DFT results

| crystal | symmetry | system | method | result | expt. |
|---|---|---|---|---|---|
| tetragonal Bi1 Ca1 Se4 Y4 | I4/m, No. 87 | (001) facet | r2SCAN+rVV10 | surface energy 0.58 J/m² | - |
| cubic Au1 Li2 Sn1 | F4̄3m, No. 216 | wavelength: 633, thickness: 10 | PBEsol, from the optical spectrum | plasma energy of the free electrons 6.75 eV | - |
| orthorhombic Au1 Ba1 | Cmcm, No. 63 | (101) facet | DFT (r2SCAN) | surface energy 0.48 J/m² | - |
| hexagonal B4 Ti1 V1 | P6/mmm, No. 191 | - | DFT (r2SCAN) | phonon-limited resistivity at 300 K along the best direction 10.25 μΩ cm; ratio of the highest to the lowest resistivity by direction 1.38; phonon-limited resistivity at 77 K by Ziman's formula in r2SCAN 0.41 μΩ cm; rise of the phonon-limited resistivity with temperature at 300 K in r2SCAN 0.507 % per K; Drude lifetime of the electrons at 300 K in r2SCAN 20.4 fs; plasma energy in r2SCAN 4.61 eV | - |
| monoclinic As1 Ge2 S2 | C2/m, No. 12 | - | vdW-DF-cx | energy of formation -0.14 eV per atom | - |
| orthorhombic Ge1 Li3 Mg1 P3 | C222₁, No. 20 | (021) facet | DFT (r2SCAN) | surface energy 0.64 J/m² | - |
| orthorhombic La4 O4 Se3 | Amm2, No. 38 | - | r2SCAN+rVV10 | bulk modulus 84 GPa | - |
| orthorhombic Mg1 Ni1 Si1 | Pnma, No. 62 | - | DFT (r2SCAN) | width of the hyperbolic range of photon energy 0.00 eV; chroma C* 11; lightness L* 77; redness a* 3; yellowness b* 10; least plasma energy over polarisations 3.59 eV | - |
| tetragonal Fe1 In1 | P4/mmm, No. 123 | double counting: fixed, bands: pbesol, kelvin: 600 | PBEsol+DMFT at 600 K with a fixed double counting, paramagnetic, with an assumed rate for phonons | paramagnet's resistivity at 600 K by DMFT 207 μΩ cm; paramagnet's Seebeck coefficient at 600 K by DMFT -7 μV/K | - |
| monoclinic As6 K1 Na1 Si3 Sn1 | C2/c, No. 15 | temperature: 300 | DFT (r2SCAN) | lattice thermal conductivity along c at 300 K by the Boltzmann equation in r2SCAN 0.37 W/(m K) | - |
| orthorhombic N4 Ta2 Y1 | Cmcm, No. 63 | (130) facet | DFT (r2SCAN) | work function 2.41 eV | - |
| monoclinic Mo1 Nb2 O8 | Cm, No. 8 | - | HSE06, on the structure from r2SCAN+rVV10 | electronic permittivity in HSE06 5.51 | - |
| rhombohedral Al2 Ga1 Mn1 Sb3 Se1 | R3m, No. 160 | - | hybrid DFT (HSE06) | energy of formation -0.43 eV per atom | - |
| trigonal As2 F4 Hf1 Pr2 | P3̄m1, No. 164 | - | DFT (PBEsol) | energy to lift an f electron into the empty bands, in the Hubbard-I limit 6.0 eV | - |
| triclinic F1 Mo4 O7 | P1, No. 1 | wavelength: 555, thickness: 200 | DFT (r2SCAN) | least plasma energy over polarisations 1.16 eV; ratio of the second-greatest to the greatest of the three principal plasma energies 0.62; reflectance at 555 nm 31 %; plasmonic quality −ε1/ε2 at 555 nm 0.00; lightness L* 62; redness a* 10 | - |
| Heusler Ru2TiAl | Fm-3m | - | Meep, on r2SCAN | wire grid's extinction ratio at 365 nm 47.2 dB; wire grid's transmittance at 365 nm 59 % | - |
| triclinic Al1 Ga2 O12 V3 | P1̄, No. 2 | - | hybrid DFT (HSE06) | computed band gap 3.39 eV | - |
| ZrBeB | P-6m2 | - | DFT (r2SCAN) | shear modulus 162 GPa; Young's modulus 372 GPa | - |
| trigonal Al4 C4 Sc1 | P3̄m1, No. 164 | - | DFT (r2SCAN) | shear modulus 93 GPa; Young's modulus 236 GPa | - |
| NaBiSe2 | Fd-3m | temperature: 600, bands: hse06, carriers: electrons, doping: 19 | strained cells' stresses (r2SCAN+rVV10) | longitudinal modulus, as AMSET was given it 77 GPa | - |
| monoclinic Ag1 Sc1 Te4 V2 | P2/m, No. 10 | - | DFT (r2SCAN) | energy of formation -0.76 eV per atom | - |
| cubic Co1 Nb1 Sn1 | F4̄3m, No. 216 | - | DFT (r2SCAN) | lattice thermal conductivity along a at 300 K by the Boltzmann equation in r2SCAN 22.62 W/(m K); lattice thermal conductivity along b at 300 K by the Boltzmann equation in r2SCAN 22.62 W/(m K); lattice thermal conductivity along c at 300 K by the Boltzmann equation in r2SCAN 22.62 W/(m K); free path beyond which half of the heat is carried at 300 K by the Boltzmann equation in r2SCAN 56.6 nm; mean lattice thermal conductivity with one isotope of each element at 300 K by the Boltzmann equation in r2SCAN 23.33 W/(m K); share of the heat-carrying phonons' scattering that is by four-phonon collisions at 300 K by the Boltzmann equation in r2SCAN 3.0 % | thermal conductivity 10.8 W/(m K) (polycrystal, 95% dense, 295 K, less the electrons' part, laser flash), thermal conductivity 9.8 W/(m K) (polycrystal, 323 K, less the electrons' part, laser flash) |
| Ga2AlN3 | Cmc21 | - | DFT (r2SCAN) | lattice thermal conductivity along a at 300 K by the Boltzmann equation in r2SCAN 113.69 W/(m K); lattice thermal conductivity along b at 300 K by the Boltzmann equation in r2SCAN 121.09 W/(m K); lattice thermal conductivity along c at 300 K by the Boltzmann equation in r2SCAN 123.90 W/(m K); free path beyond which half of the heat is carried at 300 K by the Boltzmann equation in r2SCAN 634.9 nm; mean lattice thermal conductivity with one isotope of each element at 300 K by the Boltzmann equation in r2SCAN 126.74 W/(m K); share of the heat-carrying phonons' scattering that is by four-phonon collisions at 300 K by the Boltzmann equation in r2SCAN 2.4 % | - |
| hexagonal K1 Nb1 S2 | P6₃/mmc, No. 194 | - | DFT (r2SCAN) | bulk modulus 78 GPa | - |